Computed values

At the r²SCAN level, Ti2CSb (P63/mmc) shows an electrical resistivity due to phonon scattering at room temperature along the least resistive direction of 22.47 uOhm cm.
Experimentally, AlTaO4 (C2/m) has a volume of 11.73 Å³/atom (diffraction). According to r2SCAN+rVV10, AlTaO4 (C2/m) has a mean atomic volume of 12 Å^3/atom.
At the r²SCAN level, AuRhS2 (R-3m) shows a static relative permittivity of 13.
According to r²SCAN, Te₄Th (No. 129) has a hyperbolic window width ΔE of 1.66 eV, a C*ab of 7, a CIE 1976 lightness (L*) of 75, a red–green coordinate a* of 2, a CIE 1976 colour parameter b* of 6 and a minimum ħω_p over polarizations of 0.21 eV.
At the r2SCAN+rVV10 level, BiNaTe₂ (No. 141) shows a ΔEf of -0.6 eV per atom.
According to PBEsol, KPbPd (No. 11) has a ρ(300 K) for 8 nm × 8 nm wire of 49.6 uOhm cm.
According to HSE06, LiBaP (P63/mmc) has a magnetic moment of 0.0 Bohr magnetons per atom.
At the PBEsol, quasi-harmonic to first order level, BaNb₂O₆ (No. 55) shows a PBEsol coefficient of linear thermal expansion (CLTE) at room temperature, averaged over the three axes of 8.0 ×10⁻⁶ K⁻¹, a DFT-PBEsol average linear TEC in the range 300–1000 K of 9.0 ×10⁻⁶ K⁻¹, a mode-averaged Grüneisen parameter at room temperature calculated with the PBEsol functional of 1.14 and a PBEsol temperature derivative of pressure at constant volume at room temperature of 2.68 MPa/K.